First-principles data

Compound & Symmetry & System & Functional & Remark & Result & lab value \\
\hline
K2Sb2SeTe3 & P1 & neutral missing Sb atom (v_Sb) (site 1 of 2), 32-atom cell & MGGAC & - & calculated widest gap near the Fermi level 1.023 eV; calculated gap between filled and empty levels 0.000 eV & - \\
calcium wolframate (CaWO4) & C2/c & W-site Zn (Zn_W), 1 in 4 & HSE06 & - & calculated widest gap near the Fermi level 2.998 eV; calculated gap between filled and empty levels 2.998 eV; net spin moment of the cell 4 μB; largest spin moment on one atom 0.828 μB & - \\
AlCa3Na3Sb4 & P6_3mc & Ca-site Lu (Lu_Ca), 1 in 12 & HSE06 & - & calculated widest gap near the Fermi level 0.671 eV; calculated gap between filled and empty levels 0.000 eV & - \\
SnGe2Si3N8 & R3m & neutral missing Si atom (v_Si), 28-atom cell & GGA-PBEsol & - & calculated widest gap near the Fermi level 1.809 eV; calculated gap between filled and empty levels 0.000 eV & - \\
Sn4Sr8PO15 & Cmm2 & - & GGA-PBEsol & doubtful: the moment doesn't fit the electron count, so bands are partly filled on this k-mesh & calculated widest gap near the Fermi level 1.017 eV; calculated gap between filled and empty levels 0.000 eV & - \\
Cs2MnSe2 & Ibam & P substituting for Se, 1 in 12 & r²SCAN50 & not the ground state; doubtful & calculated widest gap near the Fermi level 3.740 eV & - \\
SnHf2GeO8 & Pmmm & O-site N (N_O) (next to 1 Hf and 2 Sn), 1 in 24 & mTASK & - & calculated widest gap near the Fermi level 2.664 eV; calculated gap between filled and empty levels 2.664 eV & - \\
BaCuP2O7 & P-1 & neutral O vacancy (site 6 of 7), 44-atom cell & GGA-PBEsol & doubtful: two programs disagree under PBEsol & calculated widest gap near the Fermi level 3.172 eV; calculated gap between filled and empty levels 0.151 eV & - \\
tellurium(IV) bromide (TeBr4) & P-1 & neutral missing Te atom (v_Te), 30-atom cell & HLE17 & - & calculated widest gap near the Fermi level 1.577 eV; calculated gap between filled and empty levels 1.577 eV & - \\
RbKSr2I6 & R3 & - & HSE06 & - & calculated widest gap near the Fermi level 5.004 eV; calculated gap between filled and empty levels 5.004 eV & - \\
InAlN2 & Pmn21 & neutral In vacancy (site 2 of 2), 32-atom cell & DD-RSH-CAM & - & calculated widest gap near the Fermi level 0.783 eV; calculated gap between filled and empty levels 0.783 eV; net spin moment of the cell 3 μB; largest spin moment on one atom 0.673 μB & Al0.5In0.5N (alloy, wurtzite, P63mc): optical gap 2.56 eV (film, sputtered on sapphire, degenerate n-type 10^20-10^21 cm-3, Burstein-Moss shifted) \\
bismuth orthotantalate (BiTaO4) & P-1 & O-site C (C_O) (site 8 of 8), 1 in 16 & GGA-PBEsol & doubtful & calculated widest gap near the Fermi level 1.273 eV & undoped BiTaO4 (P-1): band gap 3.06 eV (powder, UV-vis diffuse reflectance) \\
BiCaBaBr & R-3m & - & r²SCAN+D4 & - & calculated widest gap near the Fermi level 2.204 eV; calculated gap between filled and empty levels 2.204 eV & - \\
LiRbCl2 & Cmcm & neutral missing Li atom (v_Li), 48-atom cell & GGA-PBEsol & - & calculated widest gap near the Fermi level 5.086 eV; calculated gap between filled and empty levels 0.000 eV & - \\
GeSSe & - & sheet & r²SCAN & - & calculated widest gap near the Fermi level 0.840 eV; calculated gap between filled and empty levels 0.840 eV & - \\
silver aluminum disulfide (AgAlS2) & P3m1 & Ag-site Ca (Ca_Ag), 1 in 9 & HSE06 & - & calculated widest gap near the Fermi level 2.113 eV; calculated gap between filled and empty levels 0.000 eV & undoped AgAlS2 (I-42d): band gap 3.13 eV (single crystal, room-temperature gap) \\